Calculated properties

Experiment gives As2Se3 (C2/m) a volume of 23.13 Å³/atom (diffraction). According to r2SCAN+rVV10, As2Se3 [C2/m, No. 12] has an average volume per atom of 24.2 Å^3/atom.
At the DFT-r2SCAN level, Sc2Sr2O5 [Pnna, No. 52] shows an average volume per atom of 14.0 Å^3/atom.
According to DFT-r2SCAN, IrNiMnScY [P21/c, No. 14] has an average volume per atom of 18.2 Å^3/atom.
At the DFT-r2SCAN level, CuBiBaF7 [C2/m, No. 12] shows an average volume per atom of 14.2 Å^3/atom.
At the DFT-r2SCAN level, IrNi11 [P-3m1, No. 164] shows an average volume per atom of 11.0 Å^3/atom.
According to DFT-r2SCAN, ZnSiO2 [P-3] has an average volume per atom of 15.2 Å^3/atom.
According to r2SCAN+rVV10, Sc2BiSe5 [C2/m, No. 12] has an average volume per atom of 26.2 Å^3/atom.
At the DFT-r2SCAN level, Ta4Ga5O8 [Cmcm, No. 63] (spin-paired calculation) shows an average volume per atom of 14.9 Å^3/atom.